With LDA, we obtain for C$_{10}$H$_{6}$B$_{2}$F$_{4}$N$_{4}$ [C2/m] (at a pressure of 2 GPa) an electron band mass of 3.45 m_e. Calculations on Hf$_{2}$Rh$_{2}$Zn [Immm] with r2SCAN (remark: doubtful: two programs disagree under PBEsol) yield a reflectivity R(λ = 589 nm) of 48.12 %, an index of refraction n for 589 nm light of 2.822 and a 589 nm extinction coefficient of 2.674. Calculations on CrZrN$_{2}$ [C2/m] (ferromagnetic alignment) with r2SCAN yield a volume of 10.7 A^3/atom. Calculations on Au$_{2}$PbSb [P4/mmm] with HSE06 yield a volume of 24.3 A^3/atom. Calculations on Co$_{4}$NiPt$_{4}$Cu [Cm] (at a pressure of 4.5 GPa) with PBEsol yield a unit-cell parameter a of 15.76 Å, a b lattice parameter of 2.638 Å, a c-axis lattice parameter of 6.161 Å, a volumetric mass density of 15.24 g/cc, a mean nearest-neighbour distance of 2.472 Å and a smallest first-neighbour distance of nickel of 2.513 Å. Calculations on Ti$_{6}$O [P-31m] with LDA yield an electronic density of states near the Fermi level (within about 0.2 eV) of 0.794 states/eV per atom. With r2SCAN, we obtain for CrNi$_{6}$As [P4/mmm] (remark: doubtful) an electronic density of states near the Fermi level (within about 0.2 eV) of 1.009 states/eV per atom and a spin polarisation of the electronic states near the Fermi level of 10.20 %. With PET-OMat-S (machine-learned potential), we obtain for MgPb$_{3}$Sn$_{2}$Te$_{6}$ [P3m1] a ΔE$_{f}$ of -0.43 eV per atom. With WC, we obtain for Mg$_{2}$TiHg [P4/mmm] a ΔE$_{f}$ of -0.08 eV per atom. Calculations on C$_{10}$H$_{16}$N$_{4}$O$_{4}$ [P2$_{1}$/c] (at a pressure of 1 GPa) with HSE06+D3(BJ) yield a computed minimum direct energy gap of 4.935 eV. With M06-SX, we obtain for Mn$_{2}$Ga$_{2}$S$_{5}$ [P-3m1] (ferromagnetic) a magnetic moment of 1.11 Bohr magnetons per atom. Calculations on Pb$_{2}$LaBiO$_{6}$ [C2/m] with PBEsol (remark: without LO-TO splitting) yield a highest optical phonon frequency at Γ of 597 cm^-1. Calculations on Sn3SeSTe [C2/c] with SCAN yield a computed electronic band gap of 0.00 eV. With mBEEF, we obtain for CaPb$_{2}$Hf$_{3}$O$_{9}$ [Cmmm] (at a pressure of 3 GPa) a computed electronic band gap of 3.55 eV. With r2SCAN, we obtain for Mg$_{4}$S$_{2}$SeTe [P4/mmm] an energy at which optical absorption first reaches 10 per micrometre of 4.156 eV, a reflectivity R(λ = 589 nm) of 19.46 %, an index of refraction n for 589 nm light of 2.579, a 589 nm extinction coefficient of 0.000, an index of refraction n for 193 nm light of 2.295 and a 193 nm extinction coefficient of 2.345. Calculations on TiNb$_{5}$NiPt [Pmm2] (biaxially strained by +0.75% in the (100) plane) with r2SCAN yield a maximum first-shell Pt–neighbour separation r$_{max}$ of 2.905 Å and an out-of-plane strain ε$_{⊥}$ for the (100) orientation of -0.435 %. With M11-L, we obtain for Sc5Sb4Se [I4/m] an electronic density of states near the Fermi level (within about 0.2 eV) of 0.346 states/eV per atom. Calculations on magnesium wolframate [I4$_{1}$/a] with PET-OMat-S (machine-learned potential) yield a volume of 11.4 A^3/atom. In the lab, MgWO4 (P2/c) shows a volume of 10.98 Å³/atom (diffraction). Calculations on Si$_{2}$C$_{3}$ [Imma] (biaxially strained by +0.8% in the (010) plane) with HSE06+D3(BJ) yield a ΔE vs. the undeformed cell of 2.942 meV per atom and an average of the two in-plane principal stresses (tension taken as positive) of 5.548 GPa. Calculations on GdAuGe [P6$_{3}$/mmc] with PET-OMat-S (machine-learned potential) yield a bulk modulus K of 79 GPa. With MACE-MPA-0 (machine-learned potential), we obtain for Hf2TiIrO8 [C2/m] (-1.5% biaxial strain in the (001) plane) a ΔE vs. the undeformed cell of 4.128 meV per atom and an average of the two in-plane principal stresses (tension taken as positive) of -3.645 GPa. Calculations on SrPtH$_{4}$ [Immm] (applied [001]–[100] shear of +1.12%) with HISS yield a computed minimum direct energy gap of 3.318 eV, a reciprocal of the direction-averaged inverse hole effective mass of 0.572 m_e, a ΔE vs. the undeformed cell of 0.055 meV per atom and a shear stress component of 0.128 GPa. Calculations on Ca2PtO4 [Cmmm] (at 6 GPa) with HSE06 yield a volume of 13.7 A^3/atom. With HSE06, we obtain for LuCoAl2 [Cmcm] an electronic density of states near the Fermi level (within about 0.2 eV) of 0.495 states/eV per atom.